Simulation summary

Li2AuGe (F-43m), Ag at the Au position (AgAu), on 1 of 8 sublattice sites by PBE+D3(BJ) → density of electronic states g(E) within roughly 0.4 eV on either side of the Fermi level 0.240 states/eV per atom
B2 ruthenium aluminide (Pm-3m), neutral missing Ru atom (VRu), 32-atom simulation cell by DFT (r2SCAN) → average outward displacement of the defect's nearest neighbors 0.020 angstrom, largest displacement of a host atom 0.021 angstrom
Mg2Cd2Se3S (Cm) by PET-OMAD-S (machine-learned potential) → transverse sound velocity vt of the polycrystalline aggregate 1.786 km s⁻¹, Debye characteristic temperature from elastic data 201.8 K
CoNiAl2 (P21) by MACE-MPA-0 (machine-learned potential) (remark: without LO-TO splitting) → ω_max(Γ) 364 cm⁻¹
Hf6O (P-31c), neutral H interstitial, 42-atom cell, Hf-rich by DFT (PBEsol) → formation energy -0.4 eV
Cu3Ni3SeS5 (P3m1) by DFT (PBE) (remark: doubtful: it includes the strain energy of another functional's geometry) → ΔE_mix vs. P3m1 CuNiS2 and P3m1 CuNiSe2 14.05 meV per atom
HfZrSi4 (Pmma), (100) surface, 3.7 Å film by DFT (PBE) → avg. NN distance rNN 2.500 angstrom, geometric slab thickness excluding atomic radii 2.230 angstrom, shortest interatomic distance d_min 2.365 angstrom
(100) rutile-type ruthenium dioxide surface, 11.2 Å thick by DFT (PBEsol) → avg. NN distance rNN 1.917 angstrom, geometric slab thickness excluding atomic radii 10.88 angstrom, shortest interatomic distance d_min 1.888 angstrom
beta-silicon nitride (P63/m) by r2SCAN+D3(BJ) → E_form -1.3 eV per atom [measured: formation enthalpy -828 kJ/mol (powder, 298.15 K, fluorine combustion calorimetry)]
hexagonal germanium dioxide by SevenNet-0 (machine-learned potential) → cell volume per atom 14 Å³/atom [measured: volume 13.54 Å³/atom (298 K, diffraction)]
Mg2HgSeTe2 (I-4m2), neutral missing Mg atom (VMg), biaxially strained by +2.4% in the (001) plane (ordered-cell indices), supercell of 30 atoms, chemical potentials of the pure elements by SevenNet-0 (machine-learned potential) → formation energy 2.7 eV
Sc3B5As8 (Pm), C substituting for As (site 8 of 8), 1 in 16 by DFT (PBEsol) → density of electronic states g(E) within roughly 0.4 eV on either side of the Fermi level 0.320 states/eV per atom
(100) Zn5S4Te surface (I-4m2), 7.9 Å thick by DFT (PBEsol) (remark: doubtful: it includes the strain energy of another functional's geometry) → surface energy per unit area 0.4 J m-2
L12 VPt3, neutral missing vanadium atom (Va_V), Pt-rich case, periodic cell with 32 atoms by DFT (PBE) → formation energy -0.3 eV
Ti2Sn2S7Te (Pm), neutral antisite S on the Sn sublattice (SSn) (site 2 of 2), relative to the pure elements, supercell of 24 atoms by DFT (LDA) (remark: doubtful: it includes the strain energy of another functional's geometry) → formation energy 1.8 eV
Pt2STe (R3m), nanosheet, thickness 1 layer by PBE+D3(BJ) → E_form -0.1 eV per atom